Q: What does r²SCAN give for La2MnPt4Ga3 (#115)?
A: The largest spin moment within a sphere is 3.98 μB.

Q: What does r2SCAN+U give for Na2NpBr6 (#136)?
A: The largest spin moment within a sphere is 2.99 μB, the mean spin splitting in the top 1 eV of filled states is 0.025 eV, the mean spin splitting in the bottom 1 eV of empty states is 0.007 eV and the best other order less best altermagnet is -0.2 meV per magnetic atom.

Task: estimate the r²SCAN result for ZrMn6Sn6 (#191).
Answer: largest spin moment within a sphere 3.63 μB and best other order less best altermagnet -128 meV per magnetic atom
Experiment gives it an ordered moment of 2.11 μB (for Mn, at 2 K, by neutron diffraction).

Task: estimate the r2SCAN+U result for A-site-ordered perovskite BaLaCo2O6.
Answer: largest spin moment within a sphere 2.70 μB

Q: What does r²SCAN give for YFe3Ge2 (P63/mmc)?
A: The largest spin moment within a sphere is 2.80 μB, the mean spin splitting in the top 1 eV of filled states is 0.033 eV, the mean spin splitting in the bottom 1 eV of empty states is 0.068 eV, the largest spin polarisation of a current is 0.0 % and the best other order less best altermagnet is -1.1 meV per magnetic atom.

Q: What does r2SCAN+rVV10 give for CsAg2TcBr8 (#2)?
A: The largest spin moment within a sphere is 2.17 μB.

Q: What does r²SCAN give for Ce2PdIn8 (#123)?
A: The largest spin moment within a sphere is 0.97 μB.

Task: estimate the r²SCAN result for Sc4MgC2Te (#187).
Answer: largest spin moment within a sphere 0.12 μB, mean spin splitting in the top 1 eV of filled states 0.005 eV, mean spin splitting in the bottom 1 eV of empty states 0.017 eV, largest spin polarisation of a current 0.0 % and best other order less best altermagnet 0.2 meV per magnetic atom

Task: estimate the r2SCAN+U+rVV10 result for K2CaMnCl6 (R-3).
Answer: largest spin moment within a sphere 4.49 μB

Q: What does r2SCAN+U give for NH4VBP2O8(OH) (#14)?
A: The largest spin moment within a sphere is 1.54 μB, the mean spin splitting in the top 1 eV of filled states is 0.001 eV, the mean spin splitting in the bottom 1 eV of empty states is 0.00 eV and the best other order less best altermagnet is 0.0 meV per magnetic atom.

Q: What does r²SCAN give for CsRe(PO4)2 (#147)?
A: The largest spin moment within a sphere is 0.93 μB.

Q: What does r²SCAN give for Y3O (#182)?
A: The largest spin moment within a sphere is 0.14 μB.

Q: What does r2SCAN+U+rVV10 give for TlFeI3 (#62)?
A: The largest spin moment within a sphere is 3.62 μB, the mean spin splitting in the top 1 eV of filled states is 0.015 eV, the mean spin splitting in the bottom 1 eV of empty states is 0.004 eV and the best other order less best altermagnet is 0.3 meV per magnetic atom.

Q: What does r²SCAN give for Ba2TiVS6 (P-3m1)?
A: The largest spin moment within a sphere is 0.67 μB.

Task: estimate the r²SCAN result for Nb3Mn8Rh (#156).
Answer: largest spin moment within a sphere 3.12 μB

Task: estimate the r2SCAN+U result for KFe2Al3Si2O10(OH)2 (#1).
Answer: largest spin moment within a sphere 3.47 μB